Calculated properties

- GeBiSbTe4, 2D sheet: PBE (remark: doubtful) electron affinity 4.1 eV
- ordered GaTe$_{0.5}$Se$_{0.5}$ (No. 164), isolated sheet, 4 ML: HSE06@PBE electron affinity 3.8 eV
- Pd3P2S8 (P-3m1), sheet, 2 layers: r²SCAN electron affinity 4.7 eV
- orthorhombic GeS (No. 62), isolated sheet, 2 ML: LDA electron affinity 3.8 eV [experimental value: GeS (Pnma): electron affinity = 4.11 eV (photoemission ionisation energy minus band gap)]
- Ga$_2$AlIn$_3$Se$_4$Te$_2$, isolated sheet: PBE+SOC (remark: doubtful) electron affinity 3.7 eV
- hexagonal Na$_3$Sb (No. 194), (0001) face, 14.3 Å thick layer: SCAN electron affinity 1.9 eV [experimental value: Na3Sb (P63/mmc): electron affinity = 2.1 eV]
- Sc2InN3 (I4/mmm), (110) surface, 6.9 Å film: PBE electron affinity 3.0 eV
- BiSbTe3 (P2/m), sheet, 1 layer: PBE+D3 electron affinity 4.2 eV
- SnSi3 (P3m1), (11-20) surface, 6.0 Å film, hydrogen-capped: r²SCAN electron affinity 3.0 eV
- defect stannite Ga$_2$ZnS$_4$, (1 0 1) face, 4.6 Å thick layer: PBEsol electron affinity 4.2 eV
- beta-Si3N4 (P63/m), (0001) surface, 7.3 Å film: LDA electron affinity 4.2 eV [experimental value: Si3N4 (amorphous): electron affinity = 2.1 eV]
- NaBiS2 (Fdd2), (010) surface, 8.7 Å film: PBE electron affinity 3.9 eV
- beta-SiC, (1 1 0) face, H-capped slab of thickness 9.3 Å: LDA electron affinity 3.3 eV
- BaSrO2 (R-3m), (11-20) surface, 7.6 Å film: PBE electron affinity 1.2 eV
- 3R-MoS2 (R3m), sheet, 1 layer: LDA electron affinity 4.4 eV [experimental value: MoS2 (P63/mmc): electron affinity = 4 eV]
- ScBi2SbTe6, sheet: PBEsol (remark: doubtful) electron affinity 4.0 eV
- ordered Al$_{0.5}$Ga$_{0.5}$P (No. 156), (11$\bar{2}$0) face, 5.8 Å thick layer: PBE electron affinity 4.5 eV
- ordered Cd$_{0.5}$Zn$_{0.5}$Te (No. 160), (11$\bar{2}$0) face, 6.6 Å thick layer: PBE0@PBE electron affinity 3.1 eV
- GaP, (1 1 0) face, 7.7 Å thick layer: HSE06@PBE electron affinity 3.9 eV [experimental value: electron affinity = 3.74 eV ((110) face, photoemission ionisation energy less the band gap)]
- GeSb$_2$Se$_2$Te$_2$ (No. 160), isolated sheet, 1L nanosheet: rVV10 (remark: doubtful) electron affinity 4.2 eV
- MgI$_2$, isolated sheet: PBEsol electron affinity 2.8 eV
- ordered In$_{0.5}$Al$_{0.5}$Se, isolated sheet: HSE06@PBE (remark: doubtful) electron affinity 4.1 eV
- SnSb$_2$Te$_4$ (No. 166), isolated sheet, 2 ML: LDA electron affinity 4.6 eV
- β-Ga2O3 (C2/m), (100) surface, 6.0 Å film: RPBE electron affinity 4.5 eV [experimental value: electron affinity = 4 eV (single crystal, (100) face, photoemission spectroscopy)]
- HgGeCl$_6$, isolated sheet: LDA electron affinity 5.2 eV
- Ga$_6$TeSe$_5$, $\mathrm{V_{Se}}^{×}$ center (site 3 of 3) in a sheet, cell size N$_{atoms}$ = 36: AM05 (remark: doubtful) electron affinity 4.3 eV
- ZnCuO$_2$, (110)-oriented slab, thickness ≈ 8 Å, indexed as {110} in the underlying tetragonal cell, Mg substituted for the outermost Cu: r²SCAN electron affinity 3.5 eV
- Li4NH (I41/a), (110) surface, 8.5 Å film: HSE06@PBE electron affinity 1.4 eV
- In2AlAs3 (Imm2), (010) surface, 18.9 Å film: WC electron affinity 4.1 eV
- ordered Ga$_{0.5}$Al$_{0.5}$N (No. 156), (11$\bar{2}$0) face, 4.8 Å thick layer: PBE electron affinity 3.9 eV
- AlN (No. 225), (1 1 0) face, 4.3 Å thick layer: r²SCAN electron affinity 4.4 eV [experimental value: AlN (wurtzite, P63mc): electron affinity = 1.9 eV (298 K)]
- ordered Hf$_{0.5}$Zr$_{0.5}$S$_2$ (No. 119), (1 0 0) face, 10.1 Å thick layer: r²SCAN electron affinity 5.1 eV